Computed values

crystal  space group  functional  formation energy per atom [eV/atom]  lab value
MgO₆Sn₂W  R3, no. 146  r²SCAN  -2.08  -
Fe₄MnSb₄Ta₃  P4̄3m, no. 215  r²SCAN  -0.10  -
V6GaAs  Pm-3  r²SCAN+rVV10  -0.40  -
Mg₂N₃Ta  Cmc2₁, no. 36  GGA-PBEsol  -1.12  -
Bi₄Pb₇Se₂Te₁₁  C2/m, no. 12  r²SCAN+rVV10  -0.40  -
IrO₆Sr₂Te  C2/m, no. 12  r²SCAN  -1.83  -
ordered Sn₀.₂₅Ge₀.₇₅S  R3, no. 146  r²SCANh  -0.26  -
Be₂N₄Ta₃  P6₃/mmc, no. 194  r²SCAN  -1.03  -
Ag₂Se₄W  I4̄2m, no. 121  r²SCAN+rVV10  -0.23  -
AlS₃Si  C2/m, no. 12  r²SCAN  -0.92  -
AsB₂O₆Rb  Pna2₁, no. 33  r²SCAN  -2.12  -
As₃In₂PtSr₂  P6̄m2, no. 187  r²SCAN  -0.93  -
Co₄Hf₃MgSb₄  P4̄3m, no. 215  r²SCAN  -0.50  -
orthorhombic platinum monosilicide  -  r²SCAN  -0.69  formation enthalpy -120 kJ/mol (298.15 K)
Pd3Ga2O9  C2/m  r²SCAN  -1.01  -
ClInS₂Sb₂Se₂  C2/m, no. 12  r²SCAN+rVV10  -0.57  -
Ca₂LaN₂Na₅  P3m1, no. 156  vdW-DF-cx  -0.55  -
HfNb4Mo  P4/mmm  GGA-PBEsol  0.01  -
potassium tetratitanate  C2/c, no. 15  r²SCAN+U  -3.08  -
Li₂C₆H₂O₄·2H₂O  C2/m, no. 12  r²SCAN  -0.91  -
ZnAl2GeN4  I-42m  r²SCAN  -0.97  -
AgIrMg₂  Fm3̄m, no. 225  r²SCAN  -0.29  -
spinel S₄Sc₂Zn  -  r²SCAN  -1.85  -
LiMg₂₃Sr₆  Fm3̄m, no. 225  r²SCAN  -0.06  -
KSiH3  Pnma  HSEsol  -0.17  -
Hf6Te3S  P4mm  GGA-PBEsol  -0.76  -
Co2Si  Fm-3m  r²SCAN  -0.02  Co2Si (Pnma): formation enthalpy -115 kJ/mol (298 K)
Al8C5S2  R-3m  HSE06+D3  -0.45  -
Cu₃KS₂  R3̄m, no. 166  r²SCAN+rVV10  -0.54  -
Be₃Te₄Zn  P4̄3m, no. 215  HSE  -0.51  -
AgScTe₄V₂  R3m, no. 160  r²SCAN  -0.72  -
CoAsS  Pmn21  r²SCAN+rVV10  -0.52  -